Computed values

optB86b-vdW run on Zn₂CaSb₂ in P-3m1 finished: density of states within about 0.2 eV of the Fermi energy = 0.046 states/eV per atom
PBEsol run on CaMgS2 in P4/mmm finished: mean phonon thermal conductivity κ_ph at a temperature of 300 K = 5.334 W m-1 K-1, lattice contribution to the thermal conductivity normal to the c axis at 300 K = 5.545 W m-1 K-1, c-axis component of the lattice thermal conductivity tensor at 300 K = 4.912 W m-1 K-1, average κ_L at 300 K (isotopically pure) = 5.396 W m-1 K-1
PBE+D3(BJ) run on B2NP in Cm, -1.5% uniaxial strain along [010] finished: bulk modulus B = 198 GPa
r²SCAN run on wurtzite ZnS, ε_[0001] = -2%, uniaxial finished: average electron effective mass = 0.20 m0; vs experimental value: unstrained ZnS (P63mc): electron mass 0.28 m_e (experimental value quoted from Madelung's 1992 compilation)
GLLB-SC run on PbCdS₂ in P-4m2 finished: average electron effective mass = 0.39 m0
r²SCAN run on Mo₃Nb₂ in R-3m finished: stiffness matrix element C33 = 302.8 GPa, stiffness matrix element C44 = 110.2 GPa, Drude ħω_p (rms average over x, y and z) = 6.882 eV, intraband plasma energy for polarisation parallel to the basal plane = 7.068 eV, c-axis Drude plasma frequency = 6.495 eV, bulk resistivity × MFP, directional mean = 8.371 10⁻¹⁶ Ω m²
PBE run on hexagonal WC in P-6m2 finished: c-axis resistivity–mean free path product = 28.59 10⁻¹⁶ Ω m²
r²SCAN run on Al₃Cu₂ in P-3m1, +2% biaxial strain in (0001), no Poisson relaxation finished: density of states within about 0.2 eV of the Fermi energy = 0.237 states/eV per atom, energy difference ΔE with respect to the unstrained lattice = 10.42 meV/atom, mean in-plane normal stress in the tension-positive convention = 5.372 GPa
PBE+D3 run on zinc-blende BP in F-43m finished: V/N = 12 Å3/atom; vs experimental value: volume 11.68 Å³/atom (diffraction)
PBE+D3(BJ) run on wurtzite ZnO in P63mc, +3.6% biaxial strain in the (0001) plane finished: theoretical lowest direct band-gap energy E_dir = 1.025 eV; vs experimental value: unstrained ZnO (P63mc): band gap 3.37 eV (powder, 10 K, photoluminescence)
WC run on NaCl-type YAs finished: density of states within about 0.2 eV of the Fermi energy = 0.116 states/eV per atom, Drude ħω_p (rms average over x, y and z) = 2.515 eV, bulk resistivity × MFP, directional mean = 56.60 10⁻¹⁶ Ω m²
PET-OMAD-S (machine-learned potential) run on NbHfC₂ in P-6m2 finished: V/N = 12 Å3/atom